Calculated properties

LAK predicts that Ca2FeTaO6 (#123) has a near-Fermi-level density of states (DOS, window half-width ≈ 0.2 eV) of 0.072 states/eV per atom and a spin polarisation near the Fermi level of -47.73 %.

rVV10 predicts that Mn3Co3Pt2 (#99) (+2% biaxial strain in the (001) plane) (remark: not the ground state) has a magnetization M of 2.0 Bohr magnetons per atom.

PBEsol gives KLi2BN2 (I4/mmm) a direction-averaged optical dielectric constant of 3.620.

PET-OMat-S (machine-learned potential) gives CuAl3 (#139) an average volume per atom of 15 Å3/atom.

LDA predicts that a freestanding sheet of Mo2SSe3 (+1.6% uniaxial strain along a shortest lattice vector) has a strain energy of 2.796 meV/atom and a σ2D (uniaxial, tensile positive) of 1.827 N/m.

PBE+D3(BJ) gives Au3Ga3Se5Te (#8) an average volume per atom of 25 Å3/atom.

vdW-DF-C09 gives WTiO4 (#65) (+3.6% shear strain between [100] and [001]) a near-Fermi-level density of states (DOS, window half-width ≈ 0.2 eV) of 0.588 states/eV per atom, a strain energy of 5.314 meV/atom and a shear stress of 4.354 GPa.

LDA predicts that a sheet of WReS4 has a length of lattice vector a of 3.066 angstrom, a unit-cell parameter b of 5.414 angstrom, an average nearest-neighbor distance of 2.366 angstrom, a z_max − z_min of the atomic positions of 3.281 angstrom, a d_min(S–first shell) of 2.350 angstrom and a longest S bond length in the first coordination shell of 2.424 angstrom.

HSE06 predicts that LaYO3 (lanthanum yttrium oxide) (#164) has a theoretical energy band gap of 5.6 eV.

r2SCAN+D4 predicts that tetragonal lanthanum dicarbide has an average volume per atom of 17 Å3/atom. As measured, it has a volume of 16.95 Å³/atom (diffraction).

PBEsol predicts that YScGaN3 (#44) has an E_form of -1.3 eV/atom.

PBEsol gives KNaSe (#129) (on the lattice of NaAgSe) a θD from the mean sound velocity of 143.2 K.

r2SCAN+D3(BJ) gives LaYAl2O6 (#155) (+2.4% uniaxial strain along [11-20]) a uniaxial stress σ (positive in tension) of 7.696 GPa.

PBE predicts that CPb3 (#115) (+1% biaxial strain in the (001) plane) has an average volume per atom of 29 Å3/atom.

PBE predicts that Nd6Ni16Al7 (#225) has an E_form of -0.5 eV/atom.

MACE-MPA-0 (machine-learned potential) gives a freestanding sheet of InGaS2 (-0.5% biaxial strain in its plane) a strain energy of 0.409 meV/atom and a mean in-plane 2D stress (positive = tensile) of -0.415 N/m.

PBEsol gives In5Ga2SbAs6 (#160) an average volume per atom of 28 Å3/atom.

PBE gives HfNbCN (#160) (-1.5% uniaxial strain along [0001], other dimensions held) an average nearest-neighbor distance of 2.236 angstrom, a d_min(N–first shell) of 2.266 angstrom and a longest N bond length in the first coordination shell of 2.275 angstrom.

AM05 predicts that NiAs-type barium oxide (#194) (remark: doubtful) has a hole conductivity effective mass (directional harmonic mean) of 0.765 m_e.

RPBE gives Mg2CdZnSe4 (R-3m) (remark: doubtful) a hole conductivity effective mass (directional harmonic mean) of 0.677 m_e.

LDA predicts that a freestanding sheet of MnFeSSe (-2.4% uniaxial strain in its plane, at right angles to a shortest lattice vector) (remark: doubtful) has a workfunction of 4.6 eV.

PBEsol predicts that WPI (P-6m2) (remark: doubtful: it includes the strain energy of another functional's geometry) has an E_form of 0.1 eV/atom.

rSCAN gives Pb3SnSe2Te2 (#47) (remark: doubtful: it includes the strain energy of another functional's geometry) an E_form of -0.5 eV/atom.

PET-OMat-S (machine-learned potential) gives Sc4InAlN6 (#12) (-1% uniaxial strain along [001]) a strain energy of 1.222 meV/atom and a uniaxial stress σ (positive in tension) of -3.469 GPa.

LDA gives L10 AuCu (remark: doubtful) an average electron speed at the Fermi level of 9.766 10⁵ m/s.

PET-OMat-S (machine-learned potential) predicts that TaSi4C5 (R3m) has an average volume per atom of 11 Å3/atom.

PET-OMat-S (machine-learned potential) gives MnCoAlSi (#216) (-0.75% uniaxial strain along [111]) (remark: without LO-TO splitting) a highest-frequency Γ mode without LO–TO splitting of 370 1/cm.

PBE gives Pb4S2TeSe (#6) (remark: doubtful) an electron effective mass of 1.04 m_e.

r²SCAN gives rock-salt sodium bromide (#225) an electron effective mass of 0.33 m_e.

r²SCAN predicts that Y3CF5 (#189) (at 6 GPa) (remark: doubtful) has an electron effective mass of 0.44 m_e.

SevenNet-0 (machine-learned potential) predicts that Cr2SbTe (#187) (-2.4% biaxial strain in the (0001) plane) has a strain energy of 4.947 meV/atom and an average in-plane stress (tensile positive) of -1.433 GPa.

PBE predicts that CeLaCo2Si2 (#99) (+1% biaxial strain in the (001) plane) has a theoretical energy band gap of 0.0 eV.